Computed values

## tetragonal SrCaSb (I4/mmm, #139), Pb_{Sb}, 1 of 10 replaced
HSE results
computed widest gap in the density of states around EF: 0.476 eV
computed energy separation between the highest filled and lowest empty states: 0.000 eV
net μ_spin per cell: 1 Bohr magnetons
maximum atom-resolved spin moment: 0.032 Bohr magnetons

## ZnAl2O4 spinel (Fd-3m, #227), As_{Al}, 1 of 16 replaced
M05-2X results
computed widest gap in the density of states around EF: 7.014 eV
computed energy separation between the highest filled and lowest empty states: 7.014 eV

## orthorhombic K2SiAs2 (Ibam, #72), Se_{As}, 1 of 12 replaced
r2SCANh results
remark: doubtful
computed widest gap in the density of states around EF: 1.035 eV

## beta-HgS, Pd_{Hg}, 1 of 16 replaced
HSE results
remark: doubtful: a hybrid seldom loses a moment, so this one has probably kept a false state from its start
computed widest gap in the density of states around EF: 0.254 eV
computed energy separation between the highest filled and lowest empty states: 0.000 eV
net μ_spin per cell: 0.000 Bohr magnetons
maximum atom-resolved spin moment: 0.000 Bohr magnetons
experimental value: HgS (F-43m): optical gap 0.54 eV (film, absorption edge from transmission and reflection)